crystal; space group; system; functional; remark; result; measured
Zn2ZrTiO6; R-3; R-3 order with 0% unlike pairs; DFT-LDA; doubtful: it includes the strain energy of another functional's geometry; ΔHf -2.74 eV per atom; -
Zr2MoN3; Immm; -; TPSS; doubtful: it includes the strain energy of another functional's geometry; ΔHf -1.30 eV per atom; -
tetragonal TaSbO5; I4mm, tetragonal; -; r2SCAN meta-GGA; -; electron effective mass 1.00 mₑ; -
fcc Co; -; -; r2SCAN meta-GGA; -; "D(E) averaged from about 0.2 eV below to about 0.2 eV above EF 0.694 states/eV per atom; average Fermi velocity 5.334 10⁵ m/s; spin polarisation near the Fermi level -65.55 %; largest atomic spin magnetic moment 1.952 μB"; Co (cubic close-packed (fcc), nanocrystalline, Fm-3m): ordered moment 1.8 μB (film, 21.6 nm, for Co, 300 K, SQUID magnetometry)
Co3Fe; Pm-3m; -; DFT (PBE); -; cell volume per atom 11.1 Å³/atom; -
monoclinic Ti3VO8; Cm, monoclinic; under biaxial strain of +1% in the (001) plane; DFT (PBEsol); -; cell volume per atom 11.8 Å³/atom; -
orthorhombic Fe3CoNi8; Pmmm, orthorhombic; -; SevenNet-l3i5 (machine-learned potential); -; incompressibility 196 GPa; -
cubic Pb2NiMoO6; Fm-3m, cubic; -; HSEsol; -; largest atomic spin magnetic moment 1.715 μB; -
HfZrTi2O8; P-4m2; -; HSEsol; -; calculated lowest direct bandgap 3.868 eV; -
rhombohedral ScYO3; R32, rhombohedral; -; DFT (PBEsol); -; "crystal density 4.710 g/cm3; average nearest-neighbor distance ⟨dNN⟩ 2.139 angstrom; length of lattice vector a 5.545 angstrom; cell length c 14.45 angstrom; average nearest-neighbor distance at the 6-coordinate Y site 2.263 angstrom"; ScYO3 (perovskite, Pnma): density 4.931 g/cm³ (from unit-cell volume)
In2GaAlO6; R3; on the lattice of Sc2GaAlO6; DFT (PBE); -; harmonic average of the effective mass of holes over crystal directions 1.829 mₑ; -
GeSi7C8; P3m1; -; DFT (PBE); -; "wavenumber of the lowest-lying optical phonon at the Brillouin zone centre (negative if imaginary) 97.95 cm⁻¹; one-third of the trace of the high-frequency dielectric tensor 7.229; long-wavelength refractive index n∞ averaged over polarisation directions 2.689; birefringence (ne − no) 0.062"; -
tetragonal ordered Ge0.5Si2.5N4; I-4, tetragonal; under biaxial strain of +1.5% in the (100) plane; GFN1-xTB (tight binding); -; "E_strain 4.154 meV atom⁻¹; direction-averaged in-plane stress σip (positive for tension) 4.144 GPa"; -
monoclinic ordered Zr0.5Ti0.5WSi2; Pm, monoclinic; under biaxial strain of -0.75% in the (001) plane; WC; -; D(E) averaged from about 0.2 eV below to about 0.2 eV above EF 0.675 states/eV per atom; -
SrCaCd4Sb4; C2/m; -; r2SCAN meta-GGA; -; ΔHf -0.62 eV per atom; -
hexagonal MoTiC2; P-6m2, hexagonal; -; r2SCAN meta-GGA; -; cell volume per atom 11.9 Å³/atom; -